ZnPt2O5 (space group Pmn21) (temperature: 300) was studied in HSE06, where its lattice thermal conductivity along the most conductive direction at room temperature from the Boltzmann transport equation with HSE06 equals 57.03 W m-1 K-1, its average isotopically pure lattice thermal conductivity at room temperature (BTE, HSE06) equals 30.75 W m-1 K-1, its four-phonon scattering rate normalized to the total rate for heat-carrying phonons at room temperature (BTE at the HSE06 level) equals 5.6 %, its mean free path above which phonons carry half of the heat at room temperature (Boltzmann transport, HSE06) equals 117.2 nm, its BTE-calculated a-axis lattice thermal conductivity κ$_L$ at room temperature at the HSE06 level equals 57.03 W m-1 K-1 and its HSE06 phonon thermal conductivity in the b direction at room temperature from Boltzmann transport theory equals 12.25 W m-1 K-1.
Within HSE06, rhombohedral Hf$_3$YKCN$_4$ (space group R3m, no. 160) is found to have a lattice thermal conductivity along the most conductive direction at room temperature from the Boltzmann transport equation with HSE06 of 17.03 W m-1 K-1.
Within HSE06, tetragonal Cd$_2$CuTlSb$_2$S$_6$ (space group I$\bar{4}$2m, no. 121) (temperature: 300) is found to have a lattice thermal conductivity along the most conductive direction at room temperature from the Boltzmann transport equation with HSE06 of 0.47 W m-1 K-1, an average isotopically pure lattice thermal conductivity at room temperature (BTE, HSE06) of 0.43 W m-1 K-1, a four-phonon scattering rate normalized to the total rate for heat-carrying phonons at room temperature (BTE at the HSE06 level) of 21.9 %, a mean free path above which phonons carry half of the heat at room temperature (Boltzmann transport, HSE06) of 3.3 nm, a BTE-calculated a-axis lattice thermal conductivity κ$_L$ at room temperature at the HSE06 level of 0.40 W m-1 K-1 and a HSE06 phonon thermal conductivity in the b direction at room temperature from Boltzmann transport theory of 0.40 W m-1 K-1.
monoclinic Pm$_2$GeO$_5$ (space group P2$_1$/c, no. 14) (temperature: 300) was studied in HSE06, where its lattice thermal conductivity along the most conductive direction at room temperature from the Boltzmann transport equation with HSE06 equals 2.52 W m-1 K-1, its average isotopically pure lattice thermal conductivity at room temperature (BTE, HSE06) equals 2.17 W m-1 K-1, its four-phonon scattering rate normalized to the total rate for heat-carrying phonons at room temperature (BTE at the HSE06 level) equals 7.3 %, its mean free path above which phonons carry half of the heat at room temperature (Boltzmann transport, HSE06) equals 14.6 nm, its BTE-calculated a-axis lattice thermal conductivity κ$_L$ at room temperature at the HSE06 level equals 1.82 W m-1 K-1 and its HSE06 phonon thermal conductivity in the b direction at room temperature from Boltzmann transport theory equals 2.31 W m-1 K-1.
orthorhombic Ge$_2$ON$_2$ (space group Cmc2$_1$, no. 36) (temperature: 300) was studied in HSE06, where its lattice thermal conductivity along the most conductive direction at room temperature from the Boltzmann transport equation with HSE06 equals 50.65 W m-1 K-1, its average isotopically pure lattice thermal conductivity at room temperature (BTE, HSE06) equals 45.11 W m-1 K-1, its four-phonon scattering rate normalized to the total rate for heat-carrying phonons at room temperature (BTE at the HSE06 level) equals 8.0 %, its mean free path above which phonons carry half of the heat at room temperature (Boltzmann transport, HSE06) equals 243.2 nm, its BTE-calculated a-axis lattice thermal conductivity κ$_L$ at room temperature at the HSE06 level equals 31.92 W m-1 K-1 and its HSE06 phonon thermal conductivity in the b direction at room temperature from Boltzmann transport theory equals 46.29 W m-1 K-1.
Within HSE06, CrF2 (space group P42/mnm) (temperature: 300) (remark: without scattering by spins) is found to have a lattice thermal conductivity along the most conductive direction at room temperature from the Boltzmann transport equation with HSE06 of 17.53 W m-1 K-1, an average isotopically pure lattice thermal conductivity at room temperature (BTE, HSE06) of 7.45 W m-1 K-1, a BTE-calculated a-axis lattice thermal conductivity κ$_L$ at room temperature at the HSE06 level of 2.39 W m-1 K-1, a HSE06 phonon thermal conductivity in the b direction at room temperature from Boltzmann transport theory of 2.39 W m-1 K-1 and a c-axis lattice thermal conductivity at room temperature from the Boltzmann transport equation with HSE06 of 17.53 W m-1 K-1.
hexagonal W$_6$HgO$_{18}$ (space group P6, no. 168) (temperature: 300) was studied in HSE06, where its lattice thermal conductivity along the most conductive direction at room temperature from the Boltzmann transport equation with HSE06 equals 8.75 W m-1 K-1, its average isotopically pure lattice thermal conductivity at room temperature (BTE, HSE06) equals 5.03 W m-1 K-1, its four-phonon scattering rate normalized to the total rate for heat-carrying phonons at room temperature (BTE at the HSE06 level) equals 4.9 %, its mean free path above which phonons carry half of the heat at room temperature (Boltzmann transport, HSE06) equals 12.5 nm, its BTE-calculated a-axis lattice thermal conductivity κ$_L$ at room temperature at the HSE06 level equals 3.13 W m-1 K-1 and its HSE06 phonon thermal conductivity in the b direction at room temperature from Boltzmann transport theory equals 3.13 W m-1 K-1.
Within HSE06, rhombohedral BaHfB$_2$O$_6$ (space group R$\bar{3}$, no. 148) (temperature: 300) is found to have a lattice thermal conductivity along the most conductive direction at room temperature from the Boltzmann transport equation with HSE06 of 3.18 W m-1 K-1, an average isotopically pure lattice thermal conductivity at room temperature (BTE, HSE06) of 2.68 W m-1 K-1, a four-phonon scattering rate normalized to the total rate for heat-carrying phonons at room temperature (BTE at the HSE06 level) of 26.4 %, a mean free path above which phonons carry half of the heat at room temperature (Boltzmann transport, HSE06) of 9.0 nm, a BTE-calculated a-axis lattice thermal conductivity κ$_L$ at room temperature at the HSE06 level of 3.18 W m-1 K-1 and a HSE06 phonon thermal conductivity in the b direction at room temperature from Boltzmann transport theory of 3.18 W m-1 K-1.
monoclinic FeB$_2$P$_3$O$_{12}$ (space group C2, no. 5) (temperature: 300) was studied in HSE06 (remark: without scattering by spins), where its lattice thermal conductivity along the most conductive direction at room temperature from the Boltzmann transport equation with HSE06 equals 4.82 W m-1 K-1, its average isotopically pure lattice thermal conductivity at room temperature (BTE, HSE06) equals 4.62 W m-1 K-1, its BTE-calculated a-axis lattice thermal conductivity κ$_L$ at room temperature at the HSE06 level equals 4.68 W m-1 K-1, its HSE06 phonon thermal conductivity in the b direction at room temperature from Boltzmann transport theory equals 4.82 W m-1 K-1 and its c-axis lattice thermal conductivity at room temperature from the Boltzmann transport equation with HSE06 equals 4.30 W m-1 K-1.
Within HSE06, rhombohedral AlZnSbTe (space group R3m, no. 160) (temperature: 300) is found to have a lattice thermal conductivity along the most conductive direction at room temperature from the Boltzmann transport equation with HSE06 of 15.83 W m-1 K-1, an average isotopically pure lattice thermal conductivity at room temperature (BTE, HSE06) of 15.92 W m-1 K-1, a four-phonon scattering rate normalized to the total rate for heat-carrying phonons at room temperature (BTE at the HSE06 level) of 15.7 %, a mean free path above which phonons carry half of the heat at room temperature (Boltzmann transport, HSE06) of 91.7 nm, a BTE-calculated a-axis lattice thermal conductivity κ$_L$ at room temperature at the HSE06 level of 15.83 W m-1 K-1 and a HSE06 phonon thermal conductivity in the b direction at room temperature from Boltzmann transport theory of 15.83 W m-1 K-1.
rhombohedral PtNiO$_3$ (space group R$\bar{3}$, no. 148) (temperature: 300) was studied in HSE06 (remark: without scattering by spins), where its lattice thermal conductivity along the most conductive direction at room temperature from the Boltzmann transport equation with HSE06 equals 28.51 W m-1 K-1, its average isotopically pure lattice thermal conductivity at room temperature (BTE, HSE06) equals 24.75 W m-1 K-1, its BTE-calculated a-axis lattice thermal conductivity κ$_L$ at room temperature at the HSE06 level equals 28.51 W m-1 K-1, its HSE06 phonon thermal conductivity in the b direction at room temperature from Boltzmann transport theory equals 28.51 W m-1 K-1 and its c-axis lattice thermal conductivity at room temperature from the Boltzmann transport equation with HSE06 equals 16.29 W m-1 K-1.
Within HSE06, tetragonal SnIn$_2$ZnP$_4$ (space group P$\bar{4}$2m, no. 111) (temperature: 300) is found to have a lattice thermal conductivity along the most conductive direction at room temperature from the Boltzmann transport equation with HSE06 of 44.55 W m-1 K-1, an average isotopically pure lattice thermal conductivity at room temperature (BTE, HSE06) of 47.25 W m-1 K-1, a 4-phonon to total scattering rate ratio τ$_{4ph}$⁻¹/τ$_{tot}$⁻¹ for heat-carrying modes at room temperature (HSE06) of 20 %, a mean free path above which phonons carry half of the heat at room temperature (Boltzmann transport, HSE06) of 490.4 nm, a BTE-calculated a-axis lattice thermal conductivity κ$_L$ at room temperature at the HSE06 level of 44.05 W m-1 K-1 and a HSE06 phonon thermal conductivity in the b direction at room temperature from Boltzmann transport theory of 44.05 W m-1 K-1.
Within HSE06+D3, monoclinic VClF$_2$ (space group C2/m, no. 12) (temperature: 300) (remark: without scattering by spins) is found to have a lattice thermal conductivity along the most conductive direction at room temperature from the Boltzmann transport equation with HSE06 of 14.79 W m-1 K-1, an average isotopically pure lattice thermal conductivity at room temperature (BTE, HSE06) of 9.42 W m-1 K-1, a BTE-calculated a-axis lattice thermal conductivity κ$_L$ at room temperature at the HSE06 level of 1.33 W m-1 K-1, a HSE06 phonon thermal conductivity in the b direction at room temperature from Boltzmann transport theory of 12.08 W m-1 K-1 and a c-axis lattice thermal conductivity at room temperature from the Boltzmann transport equation with HSE06 of 14.79 W m-1 K-1.
Within HSE06, BeB2CN4 (space group I-42m) (temperature: 300, grain: 20) is found to have a lattice thermal conductivity along the most conductive direction at room temperature from the Boltzmann transport equation with HSE06 of 625.14 W m-1 K-1, an average isotopically pure lattice thermal conductivity at room temperature (BTE, HSE06) of 770.27 W m-1 K-1, a four-phonon scattering rate normalized to the total rate for heat-carrying phonons at room temperature (BTE at the HSE06 level) of 0.7 %, a mean free path above which phonons carry half of the heat at room temperature (Boltzmann transport, HSE06) of 352.3 nm, a BTE-calculated a-axis lattice thermal conductivity κ$_L$ at room temperature at the HSE06 level of 608.58 W m-1 K-1 and a HSE06 phonon thermal conductivity in the b direction at room temperature from Boltzmann transport theory of 608.58 W m-1 K-1.
Within HSE06, tetragonal AlZn$_2$AgSe$_4$ (space group I$\bar{4}$2m, no. 121) is found to have a lattice thermal conductivity along the most conductive direction at room temperature from the Boltzmann transport equation with HSE06 of 3.71 W m-1 K-1.
orthorhombic VCdAgO$_4$ (space group Pnma, no. 62) was studied in HSE06, where its lattice thermal conductivity along the most conductive direction at room temperature from the Boltzmann transport equation with HSE06 equals 1.34 W m-1 K-1.
Within HSE06, WBaO$_4$-II (temperature: 300) is found to have a lattice thermal conductivity along the most conductive direction at room temperature from the Boltzmann transport equation with HSE06 of 1.25 W m-1 K-1, an average isotopically pure lattice thermal conductivity at room temperature (BTE, HSE06) of 1.04 W m-1 K-1, a four-phonon scattering rate normalized to the total rate for heat-carrying phonons at room temperature (BTE at the HSE06 level) of 10.3 %, a mean free path above which phonons carry half of the heat at room temperature (Boltzmann transport, HSE06) of 7.5 nm, a BTE-calculated a-axis lattice thermal conductivity κ$_L$ at room temperature at the HSE06 level of 0.70 W m-1 K-1 and a HSE06 phonon thermal conductivity in the b direction at room temperature from Boltzmann transport theory of 1.25 W m-1 K-1. In the lab, WBaO4 (I41/a) shows a thermal conductivity of 2.324 W/(m K) (single crystal, in the basal plane, 323.15 K, laser flash diffusivity with measured specific heat and density).
Within HSE06, BePtS2 (space group P-4m2) (temperature: 300) is found to have a lattice thermal conductivity along the most conductive direction at room temperature from the Boltzmann transport equation with HSE06 of 69.64 W m-1 K-1, an average isotopically pure lattice thermal conductivity at room temperature (BTE, HSE06) of 54.79 W m-1 K-1, a four-phonon scattering rate normalized to the total rate for heat-carrying phonons at room temperature (BTE at the HSE06 level) of 5.0 %, a mean free path above which phonons carry half of the heat at room temperature (Boltzmann transport, HSE06) of 161.7 nm, a BTE-calculated a-axis lattice thermal conductivity κ$_L$ at room temperature at the HSE06 level of 69.64 W m-1 K-1 and a HSE06 phonon thermal conductivity in the b direction at room temperature from Boltzmann transport theory of 69.64 W m-1 K-1.
Within HSE06, GaN (space group R3m) is found to have a lattice thermal conductivity along the most conductive direction at room temperature from the Boltzmann transport equation with HSE06 of 194.04 W m-1 K-1 and an increase in lattice thermal conductivity on isotopic purification at room temperature (HSE06) of 37.0 %.
Within HSE06, orthorhombic Al$_2$SiCN$_2$ (space group Cmc2$_1$, no. 36) (temperature: 300, grain: 20) is found to have a lattice thermal conductivity along the most conductive direction at room temperature from the Boltzmann transport equation with HSE06 of 229.17 W m-1 K-1, an average isotopically pure lattice thermal conductivity at room temperature (BTE, HSE06) of 219.80 W m-1 K-1, a four-phonon scattering rate normalized to the total rate for heat-carrying phonons at room temperature (BTE at the HSE06 level) of 1.6 %, a mean free path above which phonons carry half of the heat at room temperature (Boltzmann transport, HSE06) of 382.9 nm, a BTE-calculated a-axis lattice thermal conductivity κ$_L$ at room temperature at the HSE06 level of 206.49 W m-1 K-1 and a HSE06 phonon thermal conductivity in the b direction at room temperature from Boltzmann transport theory of 229.17 W m-1 K-1.
CsBaSb (space group P63/mmc) (temperature: 300) was studied in HSE06, where its lattice thermal conductivity along the most conductive direction at room temperature from the Boltzmann transport equation with HSE06 equals 0.67 W m-1 K-1, its average isotopically pure lattice thermal conductivity at room temperature (BTE, HSE06) equals 0.67 W m-1 K-1, its four-phonon scattering rate normalized to the total rate for heat-carrying phonons at room temperature (BTE at the HSE06 level) equals 17.0 %, its mean free path above which phonons carry half of the heat at room temperature (Boltzmann transport, HSE06) equals 7.6 nm, its BTE-calculated a-axis lattice thermal conductivity κ$_L$ at room temperature at the HSE06 level equals 0.67 W m-1 K-1 and its HSE06 phonon thermal conductivity in the b direction at room temperature from Boltzmann transport theory equals 0.67 W m-1 K-1.
ScAsS3 (space group Pnma) (temperature: 300) was studied in HSE06, where its lattice thermal conductivity along the most conductive direction at room temperature from the Boltzmann transport equation with HSE06 equals 10.54 W m-1 K-1, its average isotopically pure lattice thermal conductivity at room temperature (BTE, HSE06) equals 5.06 W m-1 K-1, its four-phonon scattering rate normalized to the total rate for heat-carrying phonons at room temperature (BTE at the HSE06 level) equals 4.8 %, its mean free path above which phonons carry half of the heat at room temperature (Boltzmann transport, HSE06) equals 42.3 nm, its BTE-calculated a-axis lattice thermal conductivity κ$_L$ at room temperature at the HSE06 level equals 2.76 W m-1 K-1 and its HSE06 phonon thermal conductivity in the b direction at room temperature from Boltzmann transport theory equals 10.54 W m-1 K-1.
Within HSE06, alpha-PbO2-type GeO$_2$ is found to have a lattice thermal conductivity along the most conductive direction at room temperature from the Boltzmann transport equation with HSE06 of 30.64 W m-1 K-1 and an increase in lattice thermal conductivity on isotopic purification at room temperature (HSE06) of 3.8 %.
Within HSE06, tetragonal CoCaN (space group P4$_2$/mmc, no. 131) (temperature: 300) (remark: without scattering by spins, k-mesh untested) is found to have a lattice thermal conductivity along the most conductive direction at room temperature from the Boltzmann transport equation with HSE06 of 25.91 W m-1 K-1, an average isotopically pure lattice thermal conductivity at room temperature (BTE, HSE06) of 20.08 W m-1 K-1, a BTE-calculated a-axis lattice thermal conductivity κ$_L$ at room temperature at the HSE06 level of 25.91 W m-1 K-1, a HSE06 phonon thermal conductivity in the b direction at room temperature from Boltzmann transport theory of 25.91 W m-1 K-1 and a c-axis lattice thermal conductivity at room temperature from the Boltzmann transport equation with HSE06 of 7.54 W m-1 K-1.